Calculated properties

monoclinic YTaS4 (space group C2/c) / r²SCAN / hole mass (harmonic mean over directions) 0.433 m_e
trigonal Te, uniaxial strain ε = -3% along [1-100] / LDA / theoretical band gap 0.0 eV [expt.: unstrained Te (P3121): band gap = 0.33 eV]
ZrSnO4 (space group C2), +1% biaxial strain in the (001) plane / HSE06@PBE / theoretical band gap 4.3 eV
Sr2HfSnO6 (space group P4/mmm) / optB88-vdW / theoretical band gap 2.4 eV
monoclinic Al7Ga2P3As6 (space group Cm), uniaxial strain ε = -3% along [100] / PET-OMAD-S (machine-learned potential) / energy relative to the unstrained cell 6.316 meV/atom / uniaxial stress, positive in tension -3.024 GPa
monoclinic Ti4TaGa4Al (space group C2/m), uniaxial strain ε = +2% along [001] / SevenNet-l3i5 (machine-learned potential) / energy relative to the unstrained cell 1.252 meV/atom / uniaxial stress, positive in tension 1.207 GPa
Zr2Ti3N5 (space group C2/m) / WC / density of states within about 0.2 eV of the Fermi level 0.418 states/eV per atom
Zn2SnGeO6 (space group R3) / GGA-PBE (remark: doubtful) / hole mass (harmonic mean over directions) 2.747 m_e
tetragonal AgLiO (space group P4/mmm), at 2.5 gigapascals / PW91 / volume 12 Å³ per atom
hexagonal NaLiS2 (space group P63/mmc), +3% equibiaxial strain in (0001) / WC / volume 20 Å³ per atom
rutile GeO2 (space group P42/mnm), -2.4% uniaxial strain along [001] / rigid-ion Morse (force field) / volume 9 Å³ per atom [expt.: unstrained GeO2 (P42/mnm): volume = 9.21 Å³/atom (diffraction)]
cubic HfZr2Ga (space group Fm-3m) / GGA-PBE / energy of formation -0.1 eV per atom
trigonal Mo2SSeTe2 (space group P3m1), +2% (0001) biaxial strain, out-of-plane dimension fixed / rev-vdW-DF2 (remark: doubtful: the gap is so narrow that the bands may be crossed or inverted) / theoretical smallest direct gap 0.030 eV
rhombohedral Li2TiWO6 (space group R3), uniaxial strain ε = -0.75% along [0001] / GGA-PBE / mean transverse strain 0.180 %
L10 FePd (space group P4/mmm), at 2.5 gigapascals / GGA-PBE / theoretical band gap 0.0 eV
SrZrV2O8 (space group C2/m) / PBE+U / volume 16 Å³ per atom